First-principles data

r2SCAN+rVV10 predicts that Mg2SnSiAs4 (I-4) has a calculated V(∂Eg^dir/∂V) of -5.91 eV and a bulk modulus of 60.5 GPa.
r²SCAN gives β-antimony dioxide a calculated V(∂Eg^dir/∂V) of -5.67 eV and a bulk modulus of 95.4 GPa. Measurements on SbO2 (C2/c) find a bulk modulus of 105 GPa (powder, 296 K, synchrotron XRD in a diamond anvil cell).
r2SCAN+rVV10 gives C16H13ClN2S (P-1) a calculated V(∂Eg^dir/∂V) of 0.00 eV and a bulk modulus of 9.7 GPa.
r2SCAN+rVV10 gives AlGeSe (R-3m) a calculated V(∂Eg^dir/∂V) of -2.31 eV and a bulk modulus of 32.7 GPa.
r²SCAN predicts that B2Cu2O6Zn (P21/c) has a calculated V(∂Eg^dir/∂V) of 0.40 eV, a d(log moment)/d(log volume) of 0.15 and a bulk modulus of 39.4 GPa.
r²SCAN predicts that AlFeHfRh (F-43m) has a calculated V(∂Eg^dir/∂V) of -0.96 eV, a d(log moment)/d(log volume) of 10.6 and a bulk modulus of 176 GPa.
r2SCAN+rVV10 predicts that Ga3AlSb4 (P-43m) has a calculated V(∂Eg^dir/∂V) of -6.05 eV and a bulk modulus of 56.3 GPa.
r²SCAN gives La2MoO6 (C2/c) a calculated V(∂Eg^dir/∂V) of 1.82 eV and a bulk modulus of 95.4 GPa.
r2SCAN+U predicts that CrMnO6Y (P-31c) has a calculated V(∂Eg^dir/∂V) of -0.19 eV, a d(log moment)/d(log volume) of 0.61 and a bulk modulus of 168 GPa.
r2SCAN+rVV10 predicts that alpha-stannous sulfide has a calculated V(∂Eg^dir/∂V) of 4.46 eV and a bulk modulus of 30.8 GPa. In the lab, it shows a bulk modulus of 36.6 GPa (synchrotron powder XRD under pressure).
r2SCAN+rVV10 gives AlLa3MgTe7 (P63) a calculated V(∂Eg^dir/∂V) of 0.38 eV and a bulk modulus of 39.9 GPa.
r²SCAN gives BaNb2O6 (C2221) a calculated V(∂Eg^dir/∂V) of 0.65 eV and a bulk modulus of 94.0 GPa.